{"compound": "PbBrI", "space_group": "Pnma", "system": "(010) face, 11.2 Å slab", "method": "r2SCAN meta-GGA", "surface energy [J/m2]": 0.21}
{"compound": "TaCu₂Al", "space_group": "P4/mmm", "system": "(110) face, 4.0 Å slab", "method": "TM", "remark": "doubtful", "density of states within about 0.2 eV of the Fermi level [states/eV per atom]": 0.718}
{"compound": "Nb₂MoWSe₈", "space_group": "Pm", "method": "MS2", "density of states within about 0.4 eV of the Fermi level [states/eV per atom]": 0.402}
{"compound": "Ga₃NPAs", "space_group": "Imm2", "system": "(010) face, 5.5 Å slab", "method": "mBEEF", "computed band gap [eV]": 0.19}
{"compound": "Pt11In5", "space_group": "P2/m", "system": "neutral Pt vacancy (site 6 of 7), 32-atom cell, Pt-rich", "method": "r2SCAN+SOC", "remark": "doubtful: it includes the strain energy of another functional's geometry", "defect formation energy [eV]": 0.97}
{"compound": "Ti₃Ir₂Pd", "space_group": "P4/mmm", "method": "HSE06 hybrid DFT", "remark": "doubtful: it includes the strain energy of another functional's geometry", "energy of formation [eV/atom]": -0.87}
{"compound": "Pt₅Cu", "space_group": "P4/mmm", "system": "(110) face, 7.8 Å slab", "method": "r2SCAN meta-GGA", "surface energy [J/m2]": 2.01}
{"compound": "KRhSe₂", "space_group": "P3̄m1", "system": "(101̄0) face, 13.2 Å slab", "method": "r2SCAN meta-GGA", "electron affinity [eV]": 3.26}
{"compound": "Mg₂CdO₃", "space_group": "Cc", "system": "neutral point defect V_Mg (site 2 of 2), 36 atoms per supercell", "method": "DD-r2SCANH", "remark": "doubtful", "computed widest gap near the Fermi level [eV]": 1.665}
{"compound": "WMo₂Te₆", "space_group": "P6̄m2", "system": "neutral point defect V_Te (site 2 of 3), vs. pure elements, 36 atoms/cell", "method": "optB88-vdW", "remark": "doubtful: it includes the strain energy of another functional's geometry", "defect formation energy [eV]": 2.58}
{"compound": "B2 MnPd", "space_group": "Pm-3m", "method": "SCAN", "remark": "not the ground state", "density of states within about 0.4 eV of the Fermi level [states/eV per atom]": 0.424, "spin polarisation near the Fermi level [%]": -32.04, "largest spin moment on one atom [μB]": 4.152, "measured": "MnPd (P4/mmm): ordered moment = 4.4 μB (for Mn, neutron diffraction)"}
{"compound": "Ga₃Al₂N₃P₂", "space_group": "R3m", "system": "(112̄0) face, 6.8 Å slab", "method": "DFT-LDA", "ionization energy [eV]": 5.32}
{"compound": "W₃Mo", "space_group": "I4/mmm", "system": "neutral point defect V_Mo, 32-atom supercell, W-rich conditions", "method": "DFT (PBEsol)", "defect formation energy [eV]": 3.54}
{"compound": "Ni2CuSb", "system": "(110) film, about 10 Å thick, with Ag for the outermost Cu", "method": "DFT (PBEsol)", "work function [eV]": 4.60}
{"compound": "CdZn₅S₅Se", "space_group": "R3", "system": "neutral point defect Zn_Cd, 48 atoms per supercell", "method": "HSE06 hybrid DFT", "mean outward shift of the defect site's first shell of neighbours [Å]": -0.149, "largest shift of a host atom [Å]": 0.153}
{"compound": "In5AlN2As4", "space_group": "P3m1", "method": "HSE12s", "density of states within about 0.4 eV of the Fermi level [states/eV per atom]": 0.061}
{"compound": "nickel bismuthide (NiBi)", "space_group": "Cmcm", "system": "(100) face, 3.7 Å slab", "method": "HSE03+SOC", "work function [eV]": 4.28}
{"compound": "CdIn₄Sb₄Se", "space_group": "Cm", "system": "neutral point defect V_Sb (site 1 of 4), vs. pure elements, 30 atoms/cell", "method": "DFT-LDA", "remark": "doubtful: it includes the strain energy of another functional's geometry", "defect formation energy [eV]": 2.46}
{"compound": "vacancy-ordered double perovskite cesium hexabromotellurate", "method": "HSE06 hybrid DFT", "volume [Å³/atom]": 39.1, "measured": "volume = 35.71 Å³/atom (diffraction)"}
{"compound": "In3Ga2Sb5", "space_group": "I-4m2", "system": "(100) surface, 9.0 Å film", "method": "optPBE-vdW", "electron affinity [eV]": 4.23}
{"compound": "BaV2CoO8", "space_group": "P-3", "system": "(10-10) surface, 8.9 Å film", "method": "r2SCAN meta-GGA", "largest spin moment on one atom [μB]": 3.155}
{"compound": "Ca2IrPdZn", "space_group": "Imm2", "system": "(100) surface, 4.2 Å film", "method": "r2SCAN-L", "density of states within about 0.2 eV of the Fermi level [states/eV per atom]": 0.558}
{"compound": "MgCd₃Sn₂O₆", "space_group": "Pm", "system": "neutral point defect V_Sn (site 1 of 2), 24 atoms per supercell", "method": "r2SCAN0+SOC", "computed widest gap near the Fermi level [eV]": 1.839, "computed gap between filled and empty levels [eV]": 1.839}
{"compound": "Ba₂IrAgC", "space_group": "P4/mmm", "system": "neutral point defect V_C, 30 atoms per supercell", "method": "HSE06 hybrid DFT", "density of states within about 0.4 eV of the Fermi level [states/eV per atom]": 0.411}
{"compound": "Y₂Rh₅P₂", "space_group": "P4/mmm", "system": "neutral point defect V_P, 36 atoms per supercell", "method": "DFT (PBEsol)", "density of states within about 0.4 eV of the Fermi level [states/eV per atom]": 0.580}
{"compound": "infinite-layer CaCuO₂", "system": "point defect Sn_Cu, on 1 of 8 sublattice sites", "method": "r2SCAN meta-GGA", "lattice constant a [Å]": 3.902, "lattice constant c [Å]": 3.147, "mean distance from the doped site to its 4 nearest neighbours [Å]": 2.006, "change in volume per atom [%]": 3.073}
{"compound": "Ag₈Ga₂Sb", "space_group": "C2/m", "method": "HSE06 hybrid DFT", "computed band gap [eV]": 0.00}
{"compound": "Ru₅Rh", "space_group": "C2/m", "system": "(100) face, 4.7 Å slab", "method": "DFT (PBEsol)", "density of states within about 0.2 eV of the Fermi level [states/eV per atom]": 1.201}
{"compound": "Pd7SnP2Te2", "space_group": "I4/mmm", "method": "PET-OMat-S (machine-learned potential)", "energy of formation [eV/atom]": -0.46}
{"compound": "Cu₂TeCl₆", "space_group": "R3̄", "method": "SevenNet-0+D3(BJ) (machine-learned potential)", "lowest optical phonon at the zone centre (negative if imaginary) [cm⁻¹]": 38.88}
{"compound": "MgZrPtPd", "space_group": "F4̄3m", "system": "neutral point defect Pd_Zr, 32 atoms per supercell", "method": "r2SCAN+rVV10", "density of states within about 0.4 eV of the Fermi level [states/eV per atom]": 0.533}
{"compound": "Ca₄Pb₆As₆O₂₄BrCl", "space_group": "P3̄", "method": "r2SCAN meta-GGA", "mean electronic relative permittivity": 3.939, "long-wavelength refractive index (mean over directions)": 1.985, "birefringence (extraordinary less ordinary index)": 0.028}